First-principles data

A Zn dopant on a Ga site (site 1 of 4) in Mg2Ga9Al in P4/mmm (site fraction 1/18) was studied in r2SCAN (remark: doubtful: the k-mesh, or the interpolation on it, may be too coarse), where its lattice constant a equals 4.118 Å, its lattice constant c equals 12.30 Å, its mean distance from the doped site to its 12 nearest neighbours equals 2.869 Å and its change in volume per atom equals -0.920 %.
Zr4Zn2S in C2/m was studied in r2SCAN, where its lattice constant a equals 10.92 Å, its lattice constant b equals 3.766 Å, its lattice constant c equals 7.943 Å, its density equals 6.449 g/cm³, its mean distance to the nearest neighbour equals 2.507 Å and its β of the conventional cell equals 123.7 °.
MnCo2Ni in P4/mmm was studied in PBEsol, where its lattice constant a equals 3.459 Å, its lattice constant c equals 3.447 Å, its density equals 9.319 g/cm³, its mean distance to the nearest neighbour equals 2.442 Å and its mean distance from Co to its 12 nearest neighbours equals 2.443 Å.
Bi2O2Se in I4/mmm was studied in PBEsol, where its lattice constant a equals 3.874 Å and its lattice constant c equals 12.15 Å. Measurements on it find a = 3.88, c = 12.16 Å (tetragonal layered).